SnSi (I-4m2); PET-OMAD-S (machine-learned potential); volume per atom 21 Å3/atom
CuAgBr₂ (#160); PBEsol; volume per atom 25 Å3/atom
AgReO₄ (#88); SevenNet-0 (machine-learned potential); volume per atom 15 Å3/atom [observed: volume = 14.18 Å³/atom (297 K, diffraction)]
Fe3Si (Fm-3m); PBEsol; volume per atom 11 Å3/atom [observed: volume = 11.24 Å³/atom (diffraction)]
ScCdInO4 (R3m); r²SCAN+D3(BJ); volume per atom 14 Å3/atom
Nb₅CrGa₂ (#115); PET-OMat-S (machine-learned potential); volume per atom 17 Å3/atom
MgSc2Ga2 (P4/mbm); MACE-MPA-0 (machine-learned potential); volume per atom 20 Å3/atom [observed: volume = 20.07 Å³/atom (293 K, diffraction)]
rock-salt CdTe (#225); PBEsol; volume per atom 27 Å3/atom [observed: CdTe (F-43m): volume = 34.01 Å³/atom (diffraction)]
HfZr7N8 (C2/m); PBEsol; volume per atom 12 Å3/atom
MoSi2-type Hf2Cu (I4/mmm); SevenNet-l3i5 (machine-learned potential); volume per atom 19 Å3/atom [observed: volume = 18.64 Å³/atom (diffraction)]
FeCoNi (#44); MACE-MPA-0 (machine-learned potential); volume per atom 11 Å3/atom
bcc Au; PBEsol; volume per atom 17 Å3/atom [observed: Au (Fm-3m): volume = 16.88 Å³/atom (293 K, diffraction)]
HgZnSe₂ (#156); PET-OMAD-S (machine-learned potential); volume per atom 25 Å3/atom
FeBC (#186); MACE-MPA-0 (machine-learned potential) (remark: doubtful: it relaxed to a cell whose proportions differ from the given one's by over 8%); volume per atom 7 Å3/atom
TiS₂ (#164); PBE+D3(BJ); volume per atom 18 Å3/atom [observed: volume = 18.96 Å³/atom (diffraction)]
MgZn2O3 (C2); PET-OMAD-S (machine-learned potential); volume per atom 12 Å3/atom
In₄P₂AsSb (#6); PBEsol; volume per atom 28 Å3/atom
MoFeB (#189); PBEsol; volume per atom 10 Å3/atom
AlGa₃Sb₄ (#215); revPBE; volume per atom 31 Å3/atom
AlInO₃ (#161); PBEsol; volume per atom 10 Å3/atom
AlIn₇Te₂Se₃S₃ (#156); PBE+D3(BJ)+SOC; volume per atom 29 Å3/atom
K2NiF4-type Cs₂CdCl₄; SevenNet-l3i5 (machine-learned potential); volume per atom 35 Å3/atom [observed: volume = 33.36 Å³/atom (diffraction)]
GaAlNAs (#156); PBE; volume per atom 17 Å3/atom
Lu₃YO₆ (#6); SevenNet-l3i5+D3(BJ) (machine-learned potential); volume per atom 13 Å3/atom
YScB₄ (#47); PBEsol; volume per atom 11 Å3/atom
Hf3Sn3N8 (R-3m); PBE; volume per atom 14 Å3/atom
Ga₂B₃N₂P₃ (#8); MACE-MPA-0 (machine-learned potential); volume per atom 13 Å3/atom
Ti₂GaAs₃ (#187); PBE; volume per atom 20 Å3/atom
MgSiN₂ (#166); r²SCAN; volume per atom 8 Å3/atom
AlGaPAs (#8); PET-MAD-S 1.6 (machine-learned potential); volume per atom 22 Å3/atom
La₃AgSiS₇ (#173); PET-MAD-S 1.6+D3(BJ) (machine-learned potential); volume per atom 23 Å3/atom [observed: volume = 22.67 Å³/atom (293 K, diffraction)]
cubic perovskite CsCdBr₃; PBEsol; volume per atom 33 Å3/atom [observed: volume = 30.28 Å³/atom (diffraction)]